PET-OMat (a learned potential that was trained on PBE), at its own relaxed structure and not DFT's run on dimolybdenum trisulfide (Mo2S3) (#11) finished: volume per atom = 16.7 Å^3/atom [experiment: volume = 16.48 Å³/atom (diffraction)]
revTPSS run on MnP-type chromium monoarsenide finished: volume per atom = 15.1 Å^3/atom [experiment: volume = 15.57 Å³/atom (diffraction)]
PBE+U run on Ba3V2O8 (R-3m) finished: volume per atom = 16.3 Å^3/atom [experiment: volume = 15.79 Å³/atom (diffraction)]
OFR2 run on α-NiS (P63/mmc) finished: volume per atom = 13.0 Å^3/atom [experiment: volume = 13.71 Å³/atom (300 K, diffraction)]
DFT (PBE) run on delafossite silver indium oxide finished: volume per atom = 15.3 Å^3/atom [experiment: volume = 14.63 Å³/atom (diffraction)]
HSE06 hybrid DFT run on demicheleite-(Cl) (bismuth sulfide chloride) finished: volume per atom = 28.3 Å^3/atom [experiment: volume = 25.33 Å³/atom (diffraction)]
r2SCAN meta-GGA run on AsI3 (R-3) finished: volume per atom = 42.7 Å^3/atom [experiment: volume = 40.19 Å³/atom (diffraction)]
AM05 run on Cu2ZnSnS4 (I-4) finished: volume per atom = 19.5 Å^3/atom [experiment: volume = 20.02 Å³/atom (293 K, diffraction)]
r2SCAN meta-GGA run on Cs2SnP2Se6 (#14) finished: volume per atom = 34.7 Å^3/atom [experiment: volume = 32.97 Å³/atom (293 K, diffraction)]
PET-OMATPES (a learned potential that was trained on r2SCAN), at its own relaxed structure and not DFT's run on Os2Si3 (Pbcn) finished: volume per atom = 14.1 Å^3/atom [experiment: volume = 13.74 Å³/atom (diffraction)]
rev-vdW-DF2 run on zircon-type gadolinium orthovanadate finished: volume per atom = 13.8 Å^3/atom [experiment: volume = 13.63 Å³/atom (diffraction)]
vdW-DF3-opt2 run on half-Heusler LiCdP (F-43m) finished: volume per atom = 18.7 Å^3/atom